First-principles data

With PBEsol, we obtain for PdPt2NiGe2 (P3m1) a heat of formation of -0.39 eV per atom. Calculations on TiBrClI2 (Cmmm) (2 + 2 superlattice) with rev-vdW-DF2 yield a heat of formation of -1.31 eV per atom. With rSCAN, we obtain for BaPdRuSiGe (C222) (m/n superlattice, m = 1, n = 1) a heat of formation of -0.65 eV per atom. With PBEsol, we obtain for TiAg (Pmma) a heat of formation of 0.05 eV per atom. Measurements on TiAg (P4/nmm) find a formation enthalpy of -3.199 kJ/mol (powder, direct synthesis calorimetry). Calculations on RbCuC2 (P42/mmc) with r2SCAN yield a heat of formation of 0.17 eV per atom. With r2SCAN, we obtain for BaSrZr2As4 (P-6m2) (m/n superlattice, m = 1, n = 1) a heat of formation of -1.35 eV per atom. Calculations on fergusonite lutetium orthoniobate with PBEsol yield a heat of formation of -3.25 eV per atom. With AM05, we obtain for V2Ru3Ir3 (R-3m) (m/n superlattice, m = 1, n = 1) (remark: doubtful: it includes the strain energy of another functional's geometry) a heat of formation of -0.31 eV per atom. Calculations on K2FeRuO6 (Fm-3m) (m/n superlattice, m = 1, n = 1) with LAK (remark: doubtful: it includes the strain energy of another functional's geometry) yield a heat of formation of -1.47 eV per atom. With r2SCAN, we obtain for Hg4SrBi2 (R-3m) a heat of formation of -0.24 eV per atom. Calculations on Ca2Al4SnGe (Cmmm) with LDA (remark: doubtful: it includes the strain energy of another functional's geometry) yield a heat of formation of -0.26 eV per atom. With TM, we obtain for MgCo2Zn3SnSi (P3m1) (m/n superlattice, m = 1, n = 1) (remark: doubtful: it includes the strain energy of another functional's geometry) a heat of formation of -0.11 eV per atom. With PBEsol, we obtain for HfTaCr4 (F-43m) a heat of formation of -0.12 eV per atom. With optB88-vdW, we obtain for TaNbS4 (P3m1) (m/n superlattice, m = 4, n = 4) (remark: doubtful: it includes the strain energy of another functional's geometry) a heat of formation of -1.28 eV per atom. Calculations on Ag3Au3Sn2 (Pmn21) (m/n superlattice, m = 2, n = 2) with r2SCAN yield a heat of formation of 0.01 eV per atom. With PET-OMat-S+D3(BJ) (machine-learned potential), we obtain for dicopper tin trisulfide (Cu2SnS3) (Cc) a heat of formation of -0.40 eV per atom. When Cu2SnS3 (Cc) is measured, the formation enthalpy is -264 kJ/mol (from its formation enthalpy from sulphides).